Calculated properties

- monoclinic C4H8N2O4 in C2/m, [100], [010] shear strain component = +1.2%: r²SCAN+D3(BJ) (remark: doubtful) direction-averaged hole mass mh (harmonic mean) 5.356 mₑ
- Ti4N3 in I4/mmm: GFN1-xTB (tight binding) bulk modulus B 213 GPa
- monoclinic Al4 S1 Se5 in C2/m: DFT (r2SCAN) V/N 20.6 A^3/atom
- TaCo2Al3 in P4/mmm: DFT-PBEsol formation energy from the elements -0.49 eV atom⁻¹
- cubic Cr7 Sn1 in Pm-3: MACE-MPA-0 (machine-learned potential) bulk modulus B 193 GPa
- CS14 in R-3m, at 1.5 GPa: TASK direction-averaged hole mass mh (harmonic mean) 1.891 mₑ
- Ni5Mn2Sb in I4/mmm: r²SCAN+rVV10 (remark: doubtful: it includes the strain energy of another functional's geometry) formation energy from the elements -0.20 eV atom⁻¹
- Sc2CoAs in Amm2, -2.4% biaxial strain in the (010) plane: MACE-MPA-0 (machine-learned potential) energy difference ΔE with respect to the unstrained lattice 10.54 meV/atom, ⟨σ∥⟩ (tension positive) -4.029 GPa
- cubic Cl4 Cs3 Rb1 in Im-3m: DFT (LDA) V/N 30.3 A^3/atom
- orthorhombic Ge5 In2 Sn3 Sr4 Zn6 in Fmm2, -0.75% (001) biaxial strain: hybrid DFT (HSE06) computed band gap 0.00 eV
- tetragonal Ag1 B2 Cu1 Se4 in I-4, +1.5% (001) biaxial strain: hybrid DFT (HSE06) computed minimum vertical band gap 2.611 eV, energy difference ΔE with respect to the unstrained lattice 1.987 meV/atom, ⟨σ∥⟩ (tension positive) 1.472 GPa
- tetragonal Ga2 Pd1 Sc2 in P4/mbm: HISS computed band gap 0.00 eV
- cubic Ni1 Si2 in Fm-3m: SevenNet-0 (machine-learned potential) V/N 13.4 A^3/atom [expt.: volume 13.17 Å³/atom (diffraction)]
- trigonal Be1 Cd7 S6 Se2 in P3m1, +2% biaxial strain parallel to (11-20), zero out-of-plane strain: DFT (r2SCAN) computed band gap 0.95 eV
- B35 FeGe: DFT (LDA) formation energy from the elements -0.22 eV atom⁻¹
- Cr3Si-type Nb3Al, pressure: 4.5 GPa: WC density of states within about 0.2 eV of the Fermi energy 1.488 states/eV per atom